- NiCo7Fe8 in I4/mmm, neutral Co vacancy defect (Vac_Co) (site 4 of 4), 32-site supercell: HISS DOS within ~0.4 eV of EF 0.171 states/eV per atom, spin polarization near the Fermi level 22.64 %, net spin magnetic moment per cell 78.49 μ_B, maximum atom-resolved spin moment 3.504 μ_B
- Sc2PBi in R3m, neutral Sc vacancy defect (Vac_Sc) (site 1 of 2), 28-atom host supercell, chemical potentials taken from the elemental phases: DFT (PBEsol) ΔEf 3.10 eV
- FeKSe2 in C2/c, substitutional Ti on the Fe site (Ti_Fe), substituted fraction x = 1/8: r2SCAN meta-GGA net spin magnetic moment per cell 4.001 μ_B, maximum atom-resolved spin moment 3.383 μ_B
- ordered Sn0.5Ge0.5S0.75Se1.25 in Pm, isolated sheet, 2-layer-thick film: HSE06+D3 computed minimum direct band gap 1.108 eV
- VBaAs2O8 in C2/m, (100) surface plane, 12.3 Å thick: r2SCAN meta-GGA surface energy γ 0.74 J m-2
- Zn5Pd4Sr2 in Fmmm, substitutional Cd on the Zn site (Cd_Zn) (site 3 of 3), substituted fraction x = 1/15: BEEF-vdW DOS within ~0.4 eV of EF 0.360 states/eV per atom
- La2Co2Ge2N in C2/m, (010) surface, 5.9 Å film: r2SCAN meta-GGA work function φ 3.61 eV
- AlLa3BeS7 in P63, substitutional P on the S site (P_S) (site 1 of 3), substituted fraction x = 1/28: PET-OMat-S (machine-learned potential) substitutional energy 2.94 eV
- Cu2Y2Te in P-6m2, substitutional Ni on the Cu site (Ni_Cu) (site 2 of 2), substituted fraction x = 1/12: GAM (remark: doubtful: it includes the strain energy of another functional's geometry) substitutional energy -0.36 eV
- GaIn5As2Sb4 in Pm, neutral In vacancy defect (Vac_In) (site 2 of 5), 24-site supercell: DFT (PBEsol) mean radial shift ⟨Δr⟩ of the defect's first neighbours (negative if inward) -0.392 Å, maximum atomic displacement in the host lattice 1.014 Å
- TaHf2ScC4 in P2/m, neutral Hf vacancy defect (Vac_Hf) (site 1 of 2), 32-atom host supercell, chemical potentials taken from the elemental phases: OFR2 (remark: doubtful: it includes the strain energy of another functional's geometry) ΔEf 8.83 eV
- Cs2TeI4 in I4/mmm, neutral Cs vacancy, 28-atom cell: PBEsol+D3(BJ) net spin magnetic moment per cell 1 μ_B, maximum atom-resolved spin moment 0.069 μ_B
- InPd2Sr in P63/mmc, (10-10) surface plane, 11.9 Å thick: HSE06 hybrid DFT work function φ 3.36 eV
- Sn3S3Se2Te in P1, substitutional Bi on the Te site (Bi_Te), substituted fraction x = 1/4: rVV10 substitutional energy -0.05 eV
- BaCa2P2 in P-3m1: HISS computed minimum direct band gap 2.559 eV
- NiPt3Co2 in P4/mmm: DFT-LDA DOS within ~0.4 eV of EF 1.300 states/eV per atom, spin polarization near the Fermi level -35.43 %, maximum atom-resolved spin moment 1.773 μ_B
- Mo4Se7S in R3m, sheet, 1 layer: HSE06+D3 (remark: doubtful) electron affinity χ 3.65 eV
- NbTaC in P3m1, (11-20) surface plane, 7.8 Å thick: HSE06 hybrid DFT work function φ 3.34 eV
- MgRuO4 in P2/c, (001) surface, 7.6 Å film: HSE03 (remark: doubtful) computed minimum direct band gap 0.714 eV
- AlCuV, film with its surfaces parallel to the (001) planes, about 8 Å thick, with manganese in place of the outermost copper: r2SCAN meta-GGA computed bandgap 0.00 eV
- monoclinic Y2O3 in C2/m, (001) surface, 14.0 Å film: HSE06 hybrid DFT computed minimum direct band gap 1.911 eV; vs observed: bulk Y2O3 (Ia-3): band gap 5.6 eV (approximate value)
- AlGaFe3 in R-3m: rVV10 DOS within ~0.4 eV of EF 0.757 states/eV per atom, spin polarization near the Fermi level -14.91 %, maximum atom-resolved spin moment 1.775 μ_B
- ordered Hf0.2Zr0.2Ti0.6N in R3m: MACE-MPA-0 (machine-learned potential) stiffness matrix element C44 166.2 GPa, Poisson's ratio (Hill) 0.262
- Sn4Hf5 in P63/mcm, neutral Hf vacancy defect (Vac_Hf) (7-fold site), 36-atom host supercell, Hf-rich regime: PET-OMAD-S (machine-learned potential) ΔEf 1.64 eV
- Al5Co4Mn in P4/mmm, (110) surface plane, 6.0 Å thick: DFT (PBEsol) DOS within ~0.2 eV of EF 0.774 states/eV per atom, spin polarization near the Fermi level -9.93 %, maximum atom-resolved spin moment 3.011 μ_B
- Pt4Ni3Co in P1: HISS magnetic moment per atom 0.84 μ_B/atom
- Li4CuNCl2 in Immm, (100) surface, 9.0 Å film: PBEsol+U electron affinity χ 3.20 eV
- Ru5Rh7 in P2/m, Au substituting for Rh (next to 5 Rh and 7 Ru), 1 in 14: HISS DOS within ~0.4 eV of EF 0.693 states/eV per atom
- Bi2FeZr3Hf3 in P-62m: DFT (PBEsol) enthalpy of formation -0.36 eV per atom
- CuPt7 in Fm-3m, substitutional Sc on the Pt site (Sc_Pt) (next to 12 Pt), substituted fraction x = 1/28: HSE06 hybrid DFT substitutional energy -4.31 eV
- Bi4Si3O12 (bismuth orthosilicate) in I-43d, substitutional Cu on the Bi site (Cu_Bi), substituted fraction x = 1/8: r²SCAN+rVV10 net spin magnetic moment per cell 2 μ_B, maximum atom-resolved spin moment 0.943 μ_B
- L12 FeNi3 in Pm-3m: OFR2 DOS within ~0.4 eV of EF 0.764 states/eV per atom, spin polarization near the Fermi level -61.79 %, maximum atom-resolved spin moment 2.978 μ_B; vs observed: ordered moment 2.97 μB (for Fe, neutron diffraction)